{"formula": "C₁₄H₄S₁₂", "sg": "P-1, triclinic", "experiment": "volume 15.67 Å³/atom (292 K, diffraction)", "xc": "r2SCAN+D3(BJ)", "atomic volume [Å3/atom]": 15.1}
{"formula": "AlGaIn₆N₈", "sg": "P3m1, trigonal", "case": "+2.4% isotropic strain within the (0001) plane", "xc": "PBEsol", "remark": "doubtful: the gap is so narrow that the bands may be inverted", "conduction-band effective mass [mₑ]": 0.04}
{"formula": "MgBaSeSO₈", "sg": "R3, rhombohedral", "case": "7.5 GPa", "xc": "r²SCAN", "atomic volume [Å3/atom]": 11.9}
{"formula": "InMoIr2", "sg": "P4/mmm", "xc": "LAK", "remark": "doubtful: it includes the strain energy of another functional's geometry", "heat of formation [eV atom⁻¹]": -0.25}